First-principles data

tetragonal AgPd8 (I4/mmm, tetragonal) by r2SCAN (remark: the magnetic order is undecided) => net magnetic moment 0.21 μB/atom
trigonal Hf3N2 (P-3m1, trigonal) by r2SCAN => volume 13.8 Å³/atom
tetragonal VTiN (P4/nmm, tetragonal) by r2SCAN, quasi-harmonic to first order => thermal expansion along c at 300 K by r2SCAN 8.3 10⁻⁶/K
Ba2CaTi3O9 (P4/mmm) by HSE06 => calculated least direct gap 3.50 eV
pseudobrookite TiSc2O5 by derived from a search for surface states (r2SCAN) (remark: may differ on a face or cut of like energy) => share of the crystal's semilocal gap that the face keeps 93 %
orthorhombic Cd2MgO3 (100) (Cmc21, orthorhombic) by the study of adsorption in HSE06+D4 (starting from r2SCAN's structures) (remark: at this coverage) => adsorption energy of H by HSE06+D4 -0.373 eV
tetragonal TiMgN2 (I-42d, tetragonal) by r2SCAN => net magnetic moment 0.00 μB/atom
In28Ga3BO48 (P-1) by G0W0 with spin-orbit coupling => calculated band gap 2.81 eV
pyrochlore Sc2Si2O7 (Fd-3m), (110) surface by band alignment in G0W0 (on r2SCAN's bands) => ionisation energy by G0W0 8.26 eV, electron affinity by G0W0 1.49 eV, margin for making hydrogen at pH 7 by G0W0 2.54 eV, margin for making oxygen at pH 7 by G0W0 3.00 eV, limiting margin for splitting neutral water by G0W0 at the most stable face 2.54 eV
orthorhombic SnZnCaS4 (Fdd2, orthorhombic), neutral Zn monovacancy by r2SCAN => change of the net moment by a vacancy 0.00 μB
rhombohedral GaCu6Pd12 (0001) (R-3, rhombohedral) by r2SCAN => work function 5.03 eV
tetragonal SrCs2Br4 (I4/mmm, tetragonal) by r2SCAN => volume 45.7 Å³/atom
BaAg2BiSb (P4/nmm) by r2SCAN+rVV10 => calculated band gap 0.00 eV
ZrFeSi (Pnma), neutral Fe vacancy by r2SCAN => change of the net moment by a vacancy -2.25 μB
tetragonal ZnNi12Cr3 (001) (P4/mmm, tetragonal) by PBEsol => surface energy 2.26 J/m2
rhombohedral Co3NiO8 (R-3m, rhombohedral) by r2SCAN+U+rVV10 => volume 9.9 Å³/atom
m-Mo2Ag2O7 by the study of doping limits (r2SCAN, against HSE06's band edges) => n-type doping limit below the conduction-band bottom 1.22 eV, p-type doping limit above the valence-band top 0.79 eV
cubic Sr4SiAs4 (P-43n, cubic) by HSE06 => calculated least direct gap 1.73 eV
hexagonal AlZnLa3S7 (P63, hexagonal) by HSE06 => calculated band gap 3.33 eV
hexagonal AlNi8Lu3 (0001) (P63/mmc, hexagonal), NSP calculation by r2SCAN => surface energy 2.06 J/m2
monoclinic Zn2Zr4O (C2/m, monoclinic) by r2SCAN => highest vibration at Γ, without the longitudinal shift 440 cm⁻¹
monoclinic SrHfAs2O8 (C2/m, monoclinic) by r2SCAN => shear modulus 38 GPa, Young's modulus 94 GPa
Ca2InN (Cmcm) by r2SCAN+rVV10 => density 4.01 g/cm³, energy above competing phases -10 meV/atom, cohesive energy 3.84 eV/atom, states at Fermi level 0.28 per eV per atom; vs experiment: Ca2InN (orthorhombic): density = 3.915 g/cm³ (single crystal, 160 K, X-ray density from lattice parameters)
InZr2N MAX phase by r2SCAN => net magnetic moment 0.00 μB/atom
TaW3B4 (Pmm2), (111) surface by the study of adsorption in HSE06+D4 (starting from r2SCAN's structures) (remark: on one of two sides that nearly tie) => adsorption energy of H by HSE06+D4 -0.32 eV
Ti3Mn2Hg (P4/mmm), (001) surface by r2SCAN (remark: on the Ti side of (001), next to Ti) => energy of H2's fragments side by side in r2SCAN -1.26 eV, transition-state energy for splitting H2 in r2SCAN -0.03 eV
AgCd2GaS4 (Pmn21) by r2SCAN => electronic permittivity by r2SCAN 5.70
tetragonal Al2FeMnCr2 (P4mm, tetragonal) by r2SCAN => bulk modulus 99 GPa
kesterite SnZnCu2Se4 by r2SCAN+rVV10 => volume 22.8 Å³/atom; vs experiment: SnZnCu2Se4 (I-42m): volume = 22.93 Å³/atom (diffraction)
monoclinic Cu2GeSeS2 (Cc, monoclinic) by r2SCAN+rVV10 => net magnetic moment 0.00 μB/atom
tetragonal InPd5P (001) (P4/mmm, tetragonal) by r2SCAN => surface energy 1.43 J/m2
hexagonal Al2Ni3Ca (P6/mmm, hexagonal) by r2SCAN+rVV10 => net magnetic moment 0.00 μB/atom